First-principles data

Formula; Symmetry; System; Functional; Remark; Result; measured
ordered Cs0.5K0.5ZnAs; P-3m1; -; hybrid DFT (HSE06); -; mean electron mass 0.10 m_e; -
SnIr2LaSb; Cmme; In dopant on a Sn site (In_Sn), 1/6 substitution; TM; -; density of states within about 0.4 eV of the Fermi level 0.631 states/eV per atom; -
SnSSe; R3m; neutral H interstitial (H_i), 24-atom supercell, elemental reference states; DFT (PBEsol); -; defect formation energy 0.19 eV; -
Ni2YGeP; I4mm; Si dopant on a Ge site (Si_Ge), 1/5 substitution; DFT (PBEsol); -; density of states within about 0.4 eV of the Fermi level 0.506 states/eV per atom; -
IrRu2Sc3; P4/mmm; (110) surface, film thickness 6.7 Å; DFT (r2SCAN); -; "mean distance to the nearest neighbour 2.731 Å; distance between the film's outermost nuclei 4.581 Å; shortest distance between two atoms 2.698 Å"; -
perovskite TiYO3; Pnma; -; hybrid DFT (HSE06); -; "theoretical widest gap near the Fermi level 2.878 eV; theoretical gap between filled and empty levels 2.077 eV; largest spin moment on one atom 0.844 μB"; band gap 0.6 eV (single crystal, 4 K, absorption onset), ordered moment 0.753 μB (for Ti, 2 K, neutron powder diffraction)
Au2Pd2V; I4/mmm; (110) surface, film thickness 5.9 Å; MS-B86bl; -; theoretical band gap 0.00 eV; -
Co2HfSc; P4/mmm; (110) surface, film thickness 4.4 Å; DFT (r2SCAN); -; surface energy 2.03 J/m2; -
UCu2Ge2; I4/mmm; Y substituting for U, 1 in 5; DFT (r2SCAN); -; "density of states within about 0.4 eV of the Fermi level 0.469 states/eV per atom; spin polarisation near the Fermi level 57.36 %; net spin moment of the cell 10.77 μB; largest spin moment on one atom 2.500 μB"; -
scheelite-type BaMoO4; I41/a; Ti substituting for Mo, 1 in 4; PBEsol+U; -; "theoretical widest gap near the Fermi level 3.791 eV; theoretical gap between filled and empty levels 0.145 eV"; undoped BaMoO4 (I41/a): band gap 4.43 eV (Urbach fit of absorption edge)
CuNi4Sc; F-43m; neutral Ni vacancy defect (Vac_Ni), supercell size: 24 atoms; DFT (r2SCAN); -; "mean outward shift of the defect site's first shell of neighbours -0.037 Å; largest shift of a host atom 0.052 Å"; -
PtTe; R-3m; P substituting for Te, 1 in 26; r2SCAN+D3(BJ); -; substitution energy 0.27 eV; -
TlO4Br; Pnma; Cd dopant on a Tl site (Cd_Tl), 1/4 substitution; DFT-LDA; doubtful: it includes the strain energy of another functional's geometry; substitution energy 0.32 eV; -
Ta4V4Fe3Co; P4/nbm; -; MACE-MPA-0 (machine-learned potential); -; "elastic constant C44 46.54 GPa; highest zone-centre vibration of the computed cell 243.1 cm⁻¹; energy of mixing from TaVCo and TaVFe in the P4/nbm structure 10.32 meV/atom; Poisson's ratio (Hill average) 0.347; longitudinal speed of sound in a polycrystal 4.667 km/s; transverse speed of sound in a polycrystal 2.260 km/s"; -
InSnRbCl6; P312; (11-20) surface, film thickness 7.0 Å; MS1; doubtful: it includes the strain energy of another functional's geometry; surface energy 0.05 J/m2; -
VSe; Cmcm; Hf dopant on a vanadium site (Hf_V), 1/16 substitution; DFT (PBEsol); -; substitution energy -0.60 eV; -
Bi3TeSe3; P21/m; Sb dopant on a Bi site (Sb_Bi) (next to 4 Se and 2 Te), 1/12 substitution; DFT-LDA; doubtful: it includes the strain energy of another functional's geometry; substitution energy 0.19 eV; -
Au2SnS2Te; Cmc21; -; PET-OMAD-S+D3(BJ) (machine-learned potential); doubtful: it relaxed to a cell whose proportions differ from the given one's by over 8%; elastic Debye temperature 126.2 K; -
Sr2SiO4; I4/mmm; -; MACE-MPA-0 (machine-learned potential); -; volume 12.4 Å³/atom; -
Al2CuRh; Fm-3m; Sn dopant on an Al site (Sn_Al), 1/16 substitution; r2SCAN+SOC; -; substitution energy 1.71 eV; -
SnHgCu2S4; I-42m; Mo dopant on a Hg site (Mo_Hg), 1/4 substitution; DFT (r2SCAN); doubtful: the moment doesn't fit the electron count, so bands are partly filled on this k-mesh; "net spin moment of the cell 1.052 μB; largest spin moment on one atom 0.748 μB"; -
ordered W0.4Mo0.6S1.8Se0.2; Cm; -; rVV10; -; "hole mass (harmonic mean over directions) 0.744 m_e; shear modulus (Hill average) 36.11 GPa; Young's modulus (Hill average) 89.48 GPa; Poisson's ratio (Hill average) 0.239"; -
ZnFrI3; Cmc21; (010) surface, film thickness 14.7 Å; hybrid DFT (HSE06); -; "mean distance to the nearest neighbour 2.895 Å; distance between the film's outermost nuclei 12.36 Å; shortest distance between two atoms 2.568 Å"; -
ordered YTe0.5Se0.5; P63/mmc; I dopant on a Se site (I_Se), 1/8 substitution; DFT (r2SCAN); -; density of states within about 0.4 eV of the Fermi level 0.405 states/eV per atom; -
Cu4Ag3; R3; -; hybrid DFT (HSE06); -; density of states within about 0.4 eV of the Fermi level 0.229 states/eV per atom; -
zincblende HgTe; -; Sb dopant on a Hg site (Sb_Hg), Sb doping level: 12.5%; DFT (PBEsol); -; "reflectance at 589 nm 37.73 %; refractive index at 589 nm 3.207; extinction coefficient at 589 nm 1.703; refractive index at 193 nm 1.100; extinction coefficient at 193 nm 1.931"; -
RhTa8; -; (110)-oriented film, ca. 14 Å thick, outermost tantalum exchanged for vanadium; DFT (PBEsol); -; "density of states within about 0.2 eV of the Fermi level 1.217 states/eV per atom; spin polarisation near the Fermi level 13.46 %; largest spin moment on one atom 1.397 μB"; -
AlGa2Sb3; P63mc; neutral Sb vacancy defect (Vac_Sb) (next to 3 Al and 1 Ga), 36-atom supercell, elemental reference states; hybrid DFT (HSE06); doubtful: it includes the strain energy of another functional's geometry; defect formation energy 3.97 eV; -
BiCuTlCl6; C2; -; hybrid DFT (HSE06); -; volume 32.1 Å³/atom; -
V2Mg3O8; Cmce; -; r2SCAN+rVV10; -; energy of formation -2.88 eV/atom; -
CrEuO4; I41/amd; (100) surface, film thickness 7.3 Å; hybrid DFT (HSE06); -; largest spin moment on one atom 6.056 μB; -
Ga5N2As2Sb; R3m; (11-20) surface, 7.4 Å film; DFT (r2SCAN); -; ionization energy 5.06 eV; -